- rhombohedral B<sub>5</sub>P<sub>3</sub>As<sub>2</sub> (R3m), +3% biaxial strain in the (0001) plane: PBE0 theoretical lowest direct band-gap energy E<sub>dir</sub> 3.843 eV
- tetragonal gold copper bromide (AuCuBr<sub>2</sub>) (P-4m2): RPBE+D3 CBM effective mass 0.17 m0
- indium aluminum gallium selenide (In<sub>3</sub>Al<sub>2</sub>GaSe<sub>6</sub>), 2D form, +2.25% biaxial strain in its plane: WC strain energy 7.194 meV per atom, mean in-plane stress (σ<sub>xx</sub> + σ<sub>yy</sub>)/2 (negative in compression) 1.653 N/m
- Co2Pt3PdSi3 (Amm2): PBEsol first-shell Pd bond distance (max.) 2.372 Å
- L12 ScGa<sub>3</sub>: PET-OMAD-S (machine-learned potential) atomic volume 16.5 A^3/atom [lab value: volume = 17.17 Å³/atom (diffraction)]
- HfReS<sub>2</sub>Se<sub>2</sub>, 2D form, on the lattice of MoReS2Se2: PBEsol (remark: doubtful) E<sub>vac</sub> − E<sub>F</sub> 5.58 eV
- orthorhombic PtPb<sub>4</sub> intermetallic (Ccce): PET-OMat-S (machine-learned potential) atomic volume 29.0 A^3/atom [lab value: PtPb4 (P4/nbm): volume = 26.55 Å³/atom (diffraction)]
- cubic Ni<sub>2</sub>AgSn intermetallic (Fm-3m): PET-OMat-S (machine-learned potential) (remark: without LO-TO splitting) highest-frequency Γ mode without LO–TO splitting 198 1/cm
- alpha-quartz germanium dioxide (P3<sub>1</sub>21): GW (G₀W₀@PBE) theoretical lowest direct band-gap energy E<sub>dir</sub> 5.998 eV [lab value: band gap = 6.6 eV (hexagonal, quartz type)]
- AgTe (Pnma), -2.4% biaxial strain in the (001) plane: PET-OMAD-S+D3(BJ) (machine-learned potential) (remark: doubtful: it relaxed to a cell whose proportions differ from the given one's by over 8%) atomic volume 22.8 A^3/atom [lab value: unstrained AgTe (Pnma): volume = 25.74 Å³/atom (diffraction)]
- orthorhombic potassium titanium arsenide (K<sub>2</sub>TiAs<sub>2</sub>) (Ibam): PET-OMAD-S (machine-learned potential) VRH shear modulus G 9.45 GPa, modulus of elasticity (Hill average) 24.93 GPa, Poisson's ratio (Hill) 0.319, aggregate compressional wave velocity V<sub>P</sub> 3.452 km s⁻¹, polycrystalline shear wave velocity 1.779 km s⁻¹, Debye characteristic temperature from elastic data 189.4 K
- tetragonal barium lead tin oxide (Ba<sub>2</sub>PbSn<sub>3</sub>O<sub>9</sub>) (P4/mmm), at 2.5 GPa: mBJ CBM effective mass 0.30 m0